Simulation summary

According to r2SCAN, tetragonal Al<sub>2</sub>SbAs (P4/mmm) (ε_[110] = +2.4%, uniaxial) has a lattice constant a of 3.949 Å, a lattice constant c of 5.463 Å, a density of 4.887 g/cm³, a mean distance to the nearest neighbour of 2.731 Å, a shortest distance from Al to its first shell of neighbours of 2.731 Å and a longest distance from Al to its first shell of neighbours of 2.834 Å.
According to rev-vdW-DF2, SiP (R3m) has a lattice constant a of 3.529 Å, a lattice constant c of 22.76 Å, a density of 2.397 g/cm³, a mean distance to the nearest neighbour of 2.280 Å, a shortest distance from Si to its first shell of neighbours of 2.279 Å and a longest distance from Si to its first shell of neighbours of 2.371 Å. Experiment gives SiP (Cmc21) a density of 2.4 g/cm³ (powder).
At the r2SCAN level, B2 LuZn (Pm-3m) shows a lattice constant a of 3.460 Å, a density of 9.635 g/cm³ and a mean distance to the nearest neighbour of 2.996 Å. Experimentally, it has a = 3.491 Å (diffraction).
At the r2SCAN level, Li2H4O2BrI (Pmm2) (+0.5% uniaxial strain along [001]) shows a lattice constant a of 4.203 Å, a lattice constant b of 6.184 Å, a lattice constant c of 5.488 Å, a density of 2.989 g/cm³, a mean distance to the nearest neighbour of 1.503 Å and a shortest distance from Li to its first shell of neighbours of 2.033 Å.
At the r2SCAN level, orthorhombic NbTaP<sub>2</sub> (Pmm2) (under biaxial strain of +0.75% in the (010) plane) shows a lattice constant a of 3.356 Å, a lattice constant b of 3.311 Å, a lattice constant c of 11.51 Å, a density of 8.716 g/cm³, a mean distance to the nearest neighbour of 2.540 Å and a shortest distance from Ta to its first shell of neighbours of 2.532 Å.
At the r2SCAN+D3(BJ) level, Hf3SSe4Te (P3m1) (+0.5% uniaxial strain along [11-20]) shows a lattice constant a of 3.763 Å, a lattice constant c of 18.79 Å, a density of 7.267 g/cm³, a mean distance to the nearest neighbour of 2.661 Å, a shortest distance from Te to its first shell of neighbours of 2.867 Å and a longest distance from Te to its first shell of neighbours of 2.871 Å.
According to PBEsol, trigonal Al<sub>2</sub>MgSi<sub>2</sub> (P-3m1) has a lattice constant a of 4.060 Å, a lattice constant c of 6.596 Å, a density of 2.371 g/cm³ and a mean distance to the nearest neighbour of 2.555 Å. When Al2MgSi2 (P-3m1) is measured, a = 4.05, c = 6.74 Å (nanostructure).
At the r2SCAN level, monoclinic Pb<sub>2</sub>HgBr<sub>4</sub> (C2/m) shows a lattice constant a of 16.51 Å, a lattice constant b of 4.453 Å, a lattice constant c of 8.155 Å, a density of 5.702 g/cm³, a mean distance to the nearest neighbour of 3.031 Å and a β of the conventional cell of 114.8 °.